DFT results

Crystal  Symmetry  Method  Result  lab value
Cr$_{2}$GeC MAX phase  P6$_{3}$/mmc, hexagonal  PBE+D3  μ$_{spin}$(Cr) 0.65 μB  -
Cu3Au-type CrPt$_{3}$  -  HSEsol  μ$_{spin}$(Cr) 3.29 μB; μ$_{spin}$(Pt) 0.14 μB  ordered moment 2.22 μB (for Cr, 300 K, ordered alloy), ordered moment 0.27 μB (Cu3Au (L1_2) type, for Pt, 298 K, antiparallel to Cr moment, neutron diffraction)
B20 CrSi  -  revPBE+D3  μ$_{spin}$(Cr) 0.00 μB  -
MgCr$_{2}$O$_{4}$  Cmcm, orthorhombic  PBE0  μ$_{spin}$(Cr) 2.40 μB  MgCr2O4 (I41/amd): ordered moment 1.94 μB (for Cr, neutron diffraction)